At the r²SCAN+rVV10 level, MgAl3NOF12 (space group P1) shows a mass per unit volume of 3.02 g/cm³, an E_compound − E_competing phases of -12 meV per atom and an energy of cohesion of 5.09 eV atom⁻¹. According to r²SCAN+rVV10, the (101) face of AlF6NOZn (space group Pnma) has an E_surf of 0.60 J m⁻². In experiments on F4LiY (I41/a), the thermal conductivity is 7.2 W/(m K) (single crystal, in the basal plane) and the thermal conductivity is 7.2 W/(m K) (along c, 300 K). At the Boltzmann equation in PET-MAD, on a structure that the potential relaxed and DFT didn't level, F4LiY (space group I41/a) (temperature: 300, grain: 20) shows a proportion of lattice thermal conductivity due to interband phonon tunnelling at 300 K (Boltzmann transport, machine-learned interatomic potential) of 10.00 %, a MLIP-BTE ratio of four-phonon to total scattering for heat-conducting modes at T = 300 K of 7.0 %, a phonon mean free path at 50% cumulative lattice thermal conductivity at 300 K (BTE, machine-learning potential) of 23.5 nm, a lattice thermal conductivity along the a axis at 300 K from the Boltzmann transport equation with a machine learning interatomic potential of 4.92 W/(m·K), a bb component of the lattice thermal conductivity tensor at 300 K (BTE with MLIP force constants) of 4.92 W/(m·K) and a lattice thermal conductivity along the c axis at 300 K (BTE, MLIP) of 6.30 W/(m·K). At the r²SCAN+U level, Mg6Ni5O12 (space group P31) shows a shear modulus of elasticity of 104 GPa and an E of 259 GPa.